Task: estimate the PBE+D3(BJ) result for VSn2S3Se3 (P3m1) (-1% biaxial strain in the (0001) plane).
Answer: atomic volume 22 Å³ per atom

Q: What does GGA-PBEsol give for PtBi (P63/mmc) (on the lattice of PtSn)?
A: The DOS near EF (about ±0.2 eV) is 0.421 states/eV per atom, the average Fermi velocity is 8.848 10⁵ m/s, the Drude plasma energy ħω_p averaged over directions is 7.356 eV, the ωp (basal plane) is 7.595 eV, the unscreened plasma frequency along c is 6.853 eV and the (ρλ)_avg over directions is 9.436 10⁻¹⁶ Ω m².

Q: What does GGA-PBE give for Li2TiO3 (C2/c) (-0.8% biaxial strain in the (001) plane)?
A: The electron effective mass m* is 1.01 mₑ.

Q: What does r²SCAN give for Cs2NaNi3F12 (C2/m)?
A: The highest spin magnetic moment among all atomic sites is 0.920 μ_B.

Task: estimate the HSE result for a 2D sheet of SnAs2Se4 (remark: doubtful: the step to a band edge, which was taken from another method's bands, may not hold here).
Answer: EA 4.7 eV

Task: estimate the PET-OMat-S (machine-learned potential) result for Cu2AuSn (F-43m).
Answer: C11 79.16 GPa, C12 108.5 GPa and C44 10.34 GPa

Q: What does GGA-PBEsol give for SiSe2 (C2) (-2% biaxial strain in the (001) plane)?
A: The electron effective mass m* is 0.51 mₑ.

Q: What does rev-vdW-DF2 give for CdSn3Se4 (P4mm) (remark: doubtful)?
A: The DOS near EF (about ±0.2 eV) is 0.232 states/eV per atom.

Q: What does GGA-PBEsol give for AuAg3 (Pmmn) (+2.4% uniaxial strain along [010], other dimensions held) (remark: doubtful)?
A: The strain energy Es is 5.380 meV per atom.

Task: estimate the HSE06@PBE result for HfZrO4 (Pban).
Answer: theoretical energy gap 6.2 eV

Task: estimate the SevenNet-0 (machine-learned potential) result for GdVO4 (I41/amd) (-2% biaxial strain in the (001) plane).
Answer: atomic volume 14 Å³ per atom
Experiment gives unstrained GdVO4 (I41/amd) a volume of 13.86 Å³/atom (293 K, diffraction).

Q: What does PBE+U give for R-MnO2 (-3% biaxial strain in the (001) plane)?
A: The magnetic moment is 0.0 μB/atom.

Q: What does rev-vdW-DF2 give for Sn2WMoS8 (Pmm2) (-1.5% biaxial strain in the (100) plane) (remark: doubtful: it includes the strain energy of another functional's geometry)?
A: The strain energy Es is 0.663 meV per atom.

Task: estimate the vdW-DF-cx result for InAlP2 (R3m).
Answer: electron effective mass m* 0.37 mₑ

Q: What does r²SCAN give for AlPO4 (I-4) (-2.25% biaxial strain in the (001) plane) (remark: without LO-TO splitting)?
A: The ω_max(Γ) is 1108 cm⁻¹.

Q: What does GGA-PBEsol give for CdMnSeTe (R3m) (spins alternating (10-10) planes)?
A: The theoretical energy gap is 0.9 eV.